First-principles data

CAM-B3LYP predicts that MnGeP2 [I-42d] (on the r2SCAN structure) has a calculated lowest direct bandgap of 5.09 eV.
r²SCANh gives beta-RuP4 [P-1] (structure relaxed at the r²SCAN level) a calculated lowest direct bandgap of 2.07 eV. As measured, it has a band gap of 0.64 eV (h, triclinic, powder, 400 to 550 K, thermal gap, twice the resistivity activation energy, resistivity vs temperature).
HSE06 gives Li2ZrF6 [P-31m] a calculated lowest direct bandgap of 9.23 eV.
HSEsol predicts that VEuO4 [I4_1/amd] has a calculated lowest direct bandgap of 3.56 eV.
HSE06 predicts that rock-salt CdO has a calculated lowest direct bandgap of 2.27 eV. Experiment gives it a smallest direct gap of 2.35 eV (rocksalt, direct optical gap).
PBE0 predicts that X2-Y2SiO5 [C2/c] has a calculated lowest direct bandgap of 7.21 eV. Measurements on Y2SiO5 (C2/c) find an optical gap of 6.69 eV (8 K).
LC-ωPBE predicts that scheelite-type MoCaO4 [I4_1/a] (structure relaxed at the r²SCAN level) has a calculated lowest direct bandgap of 10.46 eV. When it is measured, the band gap is 4.5 eV (tetragonal scheelite, single crystal, optical absorption).
B3LYP gives rutile SnO2 [P42/mnm] (on the r2SCAN structure) a calculated lowest direct bandgap of 3.08 eV. Experiment gives it a band gap of 3.6 eV (n-type).
LC-ωPBE gives orthorhombic ScLaO3 (structure relaxed at the r²SCAN level) a calculated lowest direct bandgap of 11.38 eV. Measurements on it find a band gap of 6.0 eV (onset of optical conductivity).
B3LYP gives Y2C electride [R-3m] a calculated lowest direct bandgap of 0.66 eV.
r²SCAN0 predicts that empressite (AgTe) (r2SCAN+rVV10 optimized structure) has a calculated lowest direct bandgap of 1.61 eV. Measurements on it find a band gap of 0.73 eV (orthorhombic).
DD-RSH-CAM with spin-orbit coupling gives zinc-blende AlAs [F-43m] (on the r2SCAN structure) a calculated lowest direct bandgap of 3.01 eV. Experimentally, AlAs (F-43m) has a smallest direct gap of 3.13 eV (Gamma-Gamma).